{"formula": "Nb₅Se₂", "sg": "I4/mmm", "xc": "r²SCAN+D3(BJ)", "heat of formation [eV per atom]": -0.53}
{"formula": "PbHgSSe", "sg": "P3m1", "xc": "LDA", "heat of formation [eV per atom]": -0.22}
{"formula": "Pb₃GeSn₂", "sg": "P3m1", "xc": "MACE-MPA-0 (machine-learned potential)", "elastic tensor component C44 [GPa]": 8.13, "Voigt-Reuss-Hill Poisson ratio ν_VRH": 0.369, "polycrystalline longitudinal sound velocity [km/s]": 2.449, "transverse elastic wave velocity in the polycrystal [km/s]": 1.115, "Debye temperature ΘD from the average sound velocity [K]": 112.4}
{"formula": "UPdSb₂", "sg": "P4/nmm", "xc": "PBEsol+D3(BJ)", "average volume per atom [Å3/atom]": 20.9}
{"formula": "NbRu₅Al₄", "sg": "P4/mmm", "xc": "LAK", "electronic density of states near the Fermi level (within about 0.2 eV) [states/eV per atom]": 0.573}
{"formula": "Mn₃B₄", "sg": "Immm", "xc": "r²SCAN-L", "electronic density of states near the Fermi level (within about 0.2 eV) [states/eV per atom]": 0.467, "electron spin polarization in an energy window around EF [%]": 10.08, "maximum site-projected spin moment [Bohr magnetons]": 2.057, "observed": "ordered moment 2.92 μB (for Mn, the larger of two Mn sites' saturated moments, by neutron diffraction)"}
{"formula": "Ta₃Mo₄", "sg": "R3m", "xc": "r²SCAN", "average volume per atom [Å3/atom]": 16.6}
{"formula": "SbB2N3", "sg": "P63/m", "xc": "r²SCAN+rVV10", "electronic density of states near the Fermi level (within about 0.4 eV) [states/eV per atom]": 0.464}
{"formula": "Mg₃FeO₄", "sg": "Cmmm", "xc": "PET-OMat-S (machine-learned potential)", "remark": "not the ground state", "Debye temperature ΘD from the average sound velocity [K]": 707.1}
{"formula": "Ni₃GeTe₂", "sg": "P6₃/mmc", "xc": "BEEF-vdW", "average volume per atom [Å3/atom]": 19.3}
{"formula": "Au₂GaGe₂", "sg": "Cmc2₁", "xc": "r²SCAN", "remark": "without LO-TO splitting", "ω_max(Γ) [cm-1]": 214}
{"formula": "SiSeS", "sg": "P2/m", "xc": "GGA-PBEsol", "heat of formation [eV per atom]": -0.27}
{"formula": "Pb₃HgS₄", "sg": "P4/mmm", "xc": "optB88-vdW", "theoretical band-gap energy [eV]": 0.00}
{"formula": "YBi", "sg": "Pm3̄m", "xc": "HSE06", "theoretical band-gap energy [eV]": 0.00, "observed": "YBi (Fm-3m): band gap 0 eV (metallic, no gap)"}
{"formula": "NbTe₄", "sg": "P4/mcc", "case": "+1.5% biaxial strain in the (100) plane, other dimensions held", "xc": "r²SCAN", "E(ε) − E(0) [meV atom⁻¹]": 3.497, "avg. in-plane stress (+ = tension) [GPa]": 1.343}
{"formula": "Hf₂ZrCo", "sg": "Cmc2₁", "case": "-0.8% uniaxial strain along [100]", "xc": "HSE06", "electronic density of states near the Fermi level (within about 0.2 eV) [states/eV per atom]": 0.766, "E(ε) − E(0) [meV atom⁻¹]": 0.586, "uniaxial normal stress (compression negative) [GPa]": -1.388}